crystal & symmetry & system & experiment & theory & remark & work function φ [eV] \\
\hline
PdPtSi$_{2}$(100) & No. 31 & 5.3-Å-thick slab & - & DFT-PBE & - & 4.66 \\
ZrHf$_{5}$(11$\bar{2}$0) & No. 187 & 4.7-Å-thick slab & - & DFT-PBEsol & - & 3.43 \\
Ga$_{3}$Ti & - & slab cut parallel to the (100) plane, approximately 8 Å thick & - & DFT-PBEsol & - & 4.43 \\
AlMgB$_{4}$(100) & No. 71 & 6.1-Å-thick slab & - & DFT (LDA) & - & 4.88 \\
NbW2CN2 & C2 & (100) surface, 6.1 Å film & - & DFT (r2SCAN) & - & 3.37 \\
NbSe$_{2}$ & No. 166 & two-dimensional (2D) nanosheet, 1L nanosheet & NbSe2 (P63/mmc): work function 5.9 eV & PBE+D3(BJ) & - & 4.92 \\
TiSnS4 & P2/m & sheet, 1 layer & - & DFT (LDA) & doubtful & 6.51 \\
AlCuCo(110) & No. 107 & 8.0-Å-thick slab & - & DFT (r2SCAN) & - & 4.77 \\
Heusler VMn2Al & Fm-3m & (110) surface, 10.1 Å film & - & DFT-PBE & doubtful & 4.78 \\
TaCr$_{3}$CN$_{3}$(11$\bar{2}$0) & No. 156 & 6.9-Å-thick slab & - & DFT (r2SCAN) & doubtful & 4.05 \\
GeSb$_{2}$STe$_{3}$ & - & Va$_\text{Sb}^{×}$ (site 1 of 2) in a sheet, simulation box of 28 atoms & - & revTPSS & doubtful & 5.03 \\
V2CrFe & P4/mmm & (110) surface, 8.1 Å film & - & DFT-PBEsol & doubtful & 4.82 \\